Simulation summary

formula & space group & system & functional & remark & result & observed \\
\hline
orthorhombic CoPtW2 & Pmm2, orthorhombic & under 8 GPa & r2SCAN & - & maximum first-shell bond length around cobalt 2.780 Å; volume change -2.421 % & - \\
BrCsI2Sn perovskite & P4/mmm, tetragonal & (001) biaxial strain, ε = +1.5% & GW (G0W0@LDA) & - & theoretical min. direct gap 1.030 eV & BrCsI2Sn (alloy, Pm-3m): band gap = 1.37 eV (film, optical absorption onset) \\
PbZrO3 & P4mm & +0.75% biaxial strain in the (001) plane & LDA & - & cell volume per atom 14.1 Å3/atom & unstrained PbZrO3 (Pbam): volume = 14.25 Å³/atom (300 K, diffraction) \\
monoclinic AlB4InSb6 & Cm, monoclinic & - & PBEsol & - & electronic DOS in a window of about ±0.4 eV centered on the Fermi energy 0.108 states/eV per atom & - \\
Au3In4Sn2 & P-3m1 & P-3m1 order with 67% unlike pairs & TPSS & - & cell volume per atom 24.6 Å3/atom & - \\
orthorhombic AlFeLa2O6 & Pmmm, orthorhombic & - & vdW-DF-C09 & - & electronic DOS in a window of about ±0.2 eV centered on the Fermi energy 0.268 states/eV per atom; electron spin polarization in an energy window around E_F -56.02 % & - \\
rhombohedral InN4ScY2 & R-3m, rhombohedral & - & PBE & - & cell volume per atom 13.5 Å3/atom & - \\
monoclinic NbS5Ta & P2_1/m, monoclinic & - & r2SCAN & - & average distance from the S site to the atoms in its nearest-neighbour shell 2.506 Å & - \\
W3Ta & P2/m & - & PBE & - & ν_H 0.303; longitudinal wave speed c_L in a polycrystal 4.934 km s⁻¹; shear sound speed (polycrystalline) 2.623 km s⁻¹; Debye characteristic temperature from elastic data 342.3 K & - \\
trigonal HMnMo & P3m1, trigonal & - & PBEsol & - & theoretical VBM–CBM gap 0.00 eV & - \\
monoclinic S3Se5Sn4 & Cm, monoclinic & +2% biaxial (010) strain at constant perpendicular cell length & r2SCAN & - & ⟨d_NN⟩ 2.657 Å; shortest S nearest-neighbour distance 2.597 Å; maximum first-shell bond length around sulfur 2.627 Å & - \\
La3Si2 & P4/mbm & -0.5% biaxial strain in the (110) plane & PBE & - & electronic DOS in a window of about ±0.2 eV centered on the Fermi energy 1.112 states/eV per atom; strain energy E_s 0.298 meV per atom; average of the two in-plane principal stresses (tension taken as positive) -0.374 GPa & - \\
SSb2Te2 & - & 2D sheet, both in-plane lattice constants changed by +1.2% & PBE0@PBE & - & electron affinity 3.99 eV & - \\
Ge5SSe4 & R-3m & - & PET-OMat-S (machine-learned potential) & - & K_0 51 GPa & - \\
rhombohedral GeSi & R3m, rhombohedral & - & PBE & without LO-TO splitting & highest optical phonon frequency at Γ 449 1/cm & Si0.5Ge0.5 (diamond-type random alloy, Fd-3m): highest zone-centre phonon = 490 cm⁻¹ (film, 300 K, Raman scattering) \\
rhombohedral BGa3Sb4 & R3m, rhombohedral & - & SevenNet-l3i5 (machine-learned potential) & - & cell volume per atom 26.1 Å3/atom & - \\
monoclinic Ge3Si3Sn2 & Cm, monoclinic & under uniaxial strain of -0.8% in the [001] direction & MACE-MPA-0 (machine-learned potential) & - & strain energy E_s 0.327 meV per atom; axial stress under uniaxial loading (tensile positive) -0.533 GPa & - \\
monoclinic Cr2MnO8Zn2 & P2_1/c, monoclinic & - & PBE+U & - & formation energy per atom -1.80 eV per atom & - \\
Fe2Pt3Pd3 & P4mm & - & EAM (force field) & - & stiffness matrix element C44 95.67 GPa; ν_H 0.361; longitudinal wave speed c_L in a polycrystal 4.622 km s⁻¹; shear sound speed (polycrystalline) 2.153 km s⁻¹; Debye characteristic temperature from elastic data 300.3 K & - \\
rhombohedral AsF6Li & R-3, rhombohedral & under uniaxial strain of -3% in the [11-20] direction & PET-OMAD-S (machine-learned potential) & - & strain energy E_s 0.997 meV per atom; axial stress under uniaxial loading (tensile positive) -0.893 GPa & - \\
cubic W2Zr & Fd-3m, cubic & - & EAM (force field) & - & minimum optical phonon frequency ω_min at the Γ point (imaginary modes negative) 87.38 1/cm & - \\
rhombohedral F4KY & R-3m, rhombohedral & - & PET-MAD-S 1.6 (machine-learned potential) & - & formation energy per atom -4.03 eV per atom & - \\
rock-salt CNb & - & - & PBE & - & cell volume per atom 11.4 Å3/atom & volume = 11.16 Å³/atom (diffraction) \\
rhombohedral Sb2Se3 & - & - & SevenNet-0+D3(BJ) (machine-learned potential) & - & cell volume per atom 26.3 Å3/atom & Sb2Se3 (Pnma): volume = 27.09 Å³/atom (diffraction) \\